First-principles data

* Ca2BiTaO6 in R-3: DFT-PBEsol calculated widest gap near the Fermi level 2.346 eV, calculated gap between filled and empty levels 2.346 eV
* HgZn4S4Se in Cm, neutral Zn vacancy (site 4 of 4), 30-atom cell: DFT-r2SCAN (remark: doubtful: the moment doesn't fit the electron count, so bands are partly filled on this k-mesh) calculated widest gap near the Fermi level 1.332 eV, calculated gap between filled and empty levels 0.000 eV
* In2Al4P3Sb3 in P3m1, Cd replacing In (next to 3 P and 1 Sb), 1 of 8 replaced: DFT-HSE06 calculated widest gap near the Fermi level 0.432 eV, calculated gap between filled and empty levels 0.000 eV
* KBr3 in R-3m, Se substituting for Br (2-fold site), 1 in 24: DFT-HSE06 (remark: doubtful: the run may have ended in a false, metastable or unconverged electronic or spin state) calculated widest gap near the Fermi level 1.538 eV, calculated gap between filled and empty levels 0.000 eV
* NaAlSe2 in C2/m, neutral Se vacancy (3-fold site), 32-atom cell: DFT-PBEsol calculated widest gap near the Fermi level 2.045 eV, calculated gap between filled and empty levels 2.045 eV
* InGa3AlN5 in Imm2: DFT-r2SCAN calculated widest gap near the Fermi level 1.695 eV, calculated gap between filled and empty levels 1.695 eV
* RbKAuSb in P21/m, Cs replacing Rb, 1 of 8 replaced: DFT (LDA) calculated widest gap near the Fermi level 0.786 eV, calculated gap between filled and empty levels 0.786 eV
* ZnTe in P6422, S substituting for Te, 1 in 12: HSE12 calculated widest gap near the Fermi level 1.664 eV, calculated gap between filled and empty levels 1.664 eV [observed: undoped ZnTe (sphalerite, F-43m): band gap 2.25 eV (at Γ)]
* SnGaF5 in C2/c, Bi replacing Sn, dopant: Bi, 25%: DFT-PBEsol calculated widest gap near the Fermi level 1.935 eV, calculated gap between filled and empty levels 0.451 eV
* beta-Y2Si2O7, Sc replacing Y, dopant: Sc, 10%: HSEsol calculated widest gap near the Fermi level 6.571 eV, calculated gap between filled and empty levels 6.571 eV
* Mg2CdZn2Te5 in I-4m2, Bi replacing Mg, 1 of 6 replaced: DD-r²SCANH (remark: doubtful: the cells may differ in a second way, such as a distortion that only some of them made, so their differences needn't come from the stated change) calculated widest gap near the Fermi level 1.074 eV, calculated gap between filled and empty levels 1.074 eV
* KBaSb in P31m: DFT-HSE06 calculated widest gap near the Fermi level 1.209 eV, calculated gap between filled and empty levels 1.209 eV
* Pb6SSeTe4 in P1, Sn substituting for Pb (next to 2 S and 4 Te), 1 in 18: sX-LDA calculated widest gap near the Fermi level 0.835 eV, calculated gap between filled and empty levels 0.835 eV
* gurimite (Ba3V2O8): rVV10 calculated widest gap near the Fermi level 3.854 eV, calculated gap between filled and empty levels 3.854 eV [observed: band gap 3.8 eV (powder, diffuse reflectance)]
* ZnAs2 in I4122, neutral vacancy on the As sublattice, supercell of 24 atoms: DFT-HSE06 calculated widest gap near the Fermi level 1.153 eV, calculated gap between filled and empty levels 0.000 eV [observed: undoped ZnAs2 (P21/c): band gap 0.92 eV]
* SiBiSe3 in R-3: HISS calculated widest gap near the Fermi level 1.545 eV, calculated gap between filled and empty levels 1.545 eV
* Ga2AlSb3 in Cmc21, Sn replacing Sb (next to 2 Al and 2 Ga), 1 of 24 replaced: r²SCAN+D3(BJ) calculated widest gap near the Fermi level 0.682 eV, calculated gap between filled and empty levels 0.000 eV
* Rb2CaZnF6 in Fm-3m, O replacing F, 1 of 24 replaced: DD-RSH-CAM (remark: doubtful: the run may have ended in a false, metastable or unconverged electronic or spin state) calculated widest gap near the Fermi level 6.006 eV, calculated gap between filled and empty levels 0.000 eV, largest spin moment on one atom 0.985 μB
* WAlO4 in C2/m: DFT-PBEsol calculated widest gap near the Fermi level 1.074 eV, calculated gap between filled and empty levels 1.074 eV
* In4AlPSb4 in Cm, neutral Cu at an interstitial site, supercell of 30 atoms: DFT-HSE06 calculated widest gap near the Fermi level 0.510 eV, calculated gap between filled and empty levels 0.000 eV
* Ga4NP3 in P3m1: B1WC (remark: doubtful: the k-mesh, or the interpolation on it, may be too coarse) calculated widest gap near the Fermi level 0.378 eV, calculated gap between filled and empty levels 0.378 eV
* Li2PdI6, Mg substituting for Li in a sheet, 1 in 8: TM calculated widest gap near the Fermi level 0.817 eV, calculated gap between filled and empty levels 0.000 eV
* layered perovskite K2SrTa2O7: DFT-HSE06 calculated widest gap near the Fermi level 3.632 eV, calculated gap between filled and empty levels 3.632 eV [observed: band gap 3.8 eV (powder, diffuse reflectance)]
* LiO2 in P21/c, neutral vacancy on the O sublattice (3-fold site), supercell of 24 atoms: DFT (LDA) calculated widest gap near the Fermi level 2.474 eV, calculated gap between filled and empty levels 0.352 eV